Simulation summary

monoclinic Au2Al2Se3Te (C2, #5) / HSE06 / calculated energy band gap: 1.92 eV
tetragonal MoFe2ScN (P4/mmm, #123) / HSE06 (remark: not the ground state) / calculated energy band gap: 0.00 eV
orthorhombic Zr2TaNbGe2 (Immm, #71) / HISS / calculated energy band gap: 0.00 eV
sudovikovite (platinum diselenide), +1% [11-20] uniaxial strain / HSE12s+SOC / calculated energy band gap: 0.00 eV; vs expt.: PtSe2 (1T, P-3m1): band gap = 0.62 eV (film, bilayer, scanning tunneling spectroscopy)
monoclinic CaN2Cl2 (C2/m, #12), +2.4% isotropic strain within the (001) plane / HSE06+D3 / calculated energy band gap: 7.11 eV
Rh4Ni (I4/m), at 10 GPa / HSE03 / calculated energy band gap: 0.00 eV
trigonal AcScTeO6 (P312, #149) / HSE06 / calculated energy band gap: 4.79 eV
LuVO4 (I41/a), on the lattice of ScVO4 / HSE06 / calculated energy band gap: 4.24 eV; vs expt.: unstrained LuVO4 (I41/amd): band gap = 3.76 eV (optical absorption)